Calculated properties

## monoclinic fergusonite lutetium niobate, biaxially strained by +1.5% in the (001) plane
MACE-MPA-0 (machine-learned potential) results
atomic volume: 12.3 Å³/atom

## Föppl-structure lithium peroxide, biaxially strained by -3% in the (10-10) plane
PET-MAD-S 1.6 (machine-learned potential) results
atomic volume: 7.5 Å³/atom
expt.: unstrained LiO (P63/mmc): volume 8.37 Å³/atom (diffraction)

## CrGaB2O6 [R-3], +1.5% [0001] uniaxial strain
PBEsol results
atomic volume: 8.7 Å³/atom

## MnAl2HfO6 [R3]
HSE06 results
remark: not the ground state
atomic volume: 9.9 Å³/atom

## LaTeSe2O [P4/nmm], biaxially strained by +1.5% in the (001) plane
PBEsol results
atomic volume: 23.6 Å³/atom

## NbMo2SiC4 [P3m1], P3m1-type order, 10% pairs of dissimilar atoms
r2SCAN results
atomic volume: 12.5 Å³/atom

## Cd2SnS3 [P-3m1]
MACE-MPA-0 (machine-learned potential) results
atomic volume: 22.2 Å³/atom

## ordered Sr0.5Ca0.5PbTe2 [Imma]
r2SCAN results
atomic volume: 35.3 Å³/atom

## CaAsP [Pna2_1]
HSE06 results
atomic volume: 28.9 Å³/atom

## Ni2Cu2Al3 [I4mm], +2.4% biaxial strain in the (001) plane
r2SCAN results
atomic volume: 12.3 Å³/atom

## NaAlW2O8 [P-3m1]
LDA results
atomic volume: 13.4 Å³/atom

## MgSc2N [P6_3/mmc], biaxially strained by +1.5% in the (0001) plane
MACE-MPA-0 (machine-learned potential) results
atomic volume: 18.5 Å³/atom

## ordered ScSe0.2S0.8 [Immm]
PET-OMAD-S (machine-learned potential) results
atomic volume: 17.5 Å³/atom

## Zr2TaGe6 [C222]
PBEsol results
atomic volume: 16.9 Å³/atom

## Mn2C [Pnnm], ↑↑↓↓ spin order
PBEsol results
atomic volume: 9.0 Å³/atom

## Rb2InAsBr6 [R-3]
PET-OMat-S (machine-learned potential) results
atomic volume: 37.6 Å³/atom

## CuAl6 [C2/m], at a pressure of 5 GPa
r2SCAN results
atomic volume: 14.5 Å³/atom

## CdSiCl6 [R-3]
r2SCAN results
atomic volume: 22.3 Å³/atom

## CsHSe [P21/m]
PBEsol+D4 results
atomic volume: 31.2 Å³/atom

## PbMgSSe [P2/m]
r2SCAN results
atomic volume: 24.2 Å³/atom

## U2Mn [P6/mmm]
MS1 results
remark: doubtful
atomic volume: 16.0 Å³/atom

## NaYCo4O8 [F-43m]
r2SCAN results
atomic volume: 10.5 Å³/atom

## Ba3Sr3Zn2CdIn3 [Imm2]
PBEsol results
atomic volume: 32.9 Å³/atom

## germanium dioxide [I4_1/amd]
PET-OMAD-S+D3(BJ) (machine-learned potential) results
atomic volume: 10.4 Å³/atom
expt.: GeO2 (P42/mnm): volume 9.20 Å³/atom (diffraction)

## TiPt2Al [P4/mmm], biaxially strained by -1% in the (001) plane
PET-MAD-S 1.6 (machine-learned potential) results
atomic volume: 14.7 Å³/atom

## C12O12Ru4S4 [I-43m], at 3 GPa
r²SCAN+rVV10 results
atomic volume: 13.9 Å³/atom

## niobium diphosphide [C2/m], biaxially strained by +1% in the (001) plane
WC results
atomic volume: 16.0 Å³/atom

## FrCrF6 [R-3m], ferromagnetic (0001) sheets with alternating magnetization
r2SCAN results
atomic volume: 18.1 Å³/atom

## Mg2VTaN4 [P2/m]
PBEsol results
atomic volume: 9.8 Å³/atom

## GeSiC [Ima2]
r2SCAN results
atomic volume: 13.7 Å³/atom

## Na2Cu2CaBi2 [R-3m]
r2SCAN results
atomic volume: 24.8 Å³/atom

## CaIrP [Pmc21]
HSE06 results
atomic volume: 19.4 Å³/atom